First-principles data

Formula & Space group & System & Method & Remark & Result & experiment \\
\hline
Ag4Mg5Tl & P4/mmm & - & DFT (PBEsol) & - & R at 589 nm 81.12 %; n(589 nm) 1.176; extinction coefficient k at 589 nm 4.493; n(193 nm) 0.540; extinction coefficient k at 193 nm 1.357 & - \\
lanthanum copper lead sulfide (La$_{3}$CuPbS$_{7}$) & P6$_{3}$ & - & vdW-DF3-opt2 & doubtful: it includes the strain energy of another functional's geometry & formation energy -1.6 eV/atom & - \\
Pt3S4 & C2/m & - & SCAN+rVV10 & - & average volume per atom 17 Å³/atom & - \\
N-Nb2O5 & C2/m & +1.5% biaxial strain in the (100) plane & r2SCAN+rVV10 & - & average volume per atom 14 Å³/atom & unstrained Nb2O5 (C2/c): volume = 11.91 Å³/atom (diffraction) \\
DyPd2Pb & Fm-3m & - & r2SCAN meta-GGA & - & magnetization M 1.2 μB/atom & - \\
SrMg$_{2}$Sb$_{2}$O$_{8}$ & R$\bar{3}$ & - & DFT (PBEsol) & - & directionally averaged hole effective mass (harmonic mean) 2.498 m₀ & - \\
calcium lanthanum nickel silicide (CaLaNi$_{2}$Si$_{4}$) & Amm2 & - & r2SCAN meta-GGA & - & B$_{0}$ 107 GPa & - \\
RbAlPH & P6$_{3}$mc & - & HSE06 hybrid DFT & - & formation energy -0.5 eV/atom & - \\